Within r2SCAN+rVV10, BiPb2AsTe2 in C2/c, no. 15 is found to have a bulk modulus of 51 GPa.
Within r2SCAN+rVV10, Ga3Pt8La3 in Pnnm, no. 58 is found to have a bulk modulus of 140 GPa.
Within r2SCAN meta-GGA, spinel Rh2MgO4 is found to have a bulk modulus of 188 GPa.
Within r2SCAN+rVV10, GaZnAgTe3 in Cc, no. 9 is found to have a bulk modulus of 50 GPa.
Within r2SCAN+rVV10, AlGaCaSe4 in Ama2, no. 40 is found to have a bulk modulus of 40 GPa.
Within r2SCAN meta-GGA, ε-bismuth trioxide is found to have a bulk modulus of 28 GPa. Experimentally, Bi2O3 (alpha, monoclinic, P21/c) has a bulk modulus of 85.4 GPa (powder, 300 K, high-pressure synchrotron XRD).
Zn3AgSc4 in P4/mmm, no. 123 was studied in r2SCAN meta-GGA, where its bulk modulus equals 84 GPa.
LaNi4Al in Cmmm was studied in r2SCAN meta-GGA, where its bulk modulus equals 135 GPa. Experiment gives LaNi4Al (alloy, P6/mmm) a bulk modulus of 126.6 GPa (ultrasound).
Within r2SCAN meta-GGA, SnIn2Sc in P4/mmm, no. 123 is found to have a bulk modulus of 65 GPa.
Within r2SCAN+rVV10, PbCdLi6 in R-3m, no. 166 is found to have a bulk modulus of 26 GPa.
Sn2Al3Fe3 in P-1, no. 2 was studied in r2SCAN meta-GGA, where its bulk modulus equals 94 GPa.
Within r2SCAN meta-GGA, Cr2W in I4/mmm, no. 139 is found to have a bulk modulus of 184 GPa.
Within r2SCAN meta-GGA, Ni3Pr2Ge5 in Ibam, no. 72 is found to have a bulk modulus of 113 GPa.
RuTa11Si24 in C2, no. 5 was studied in r2SCAN meta-GGA, where its bulk modulus equals 197 GPa.
Within r2SCAN meta-GGA, SrRhPb in Pnma is found to have a bulk modulus of 67 GPa.
Within r2SCAN meta-GGA, Nb8Ti7YC16 in P-1, no. 2 is found to have a bulk modulus of 272 GPa.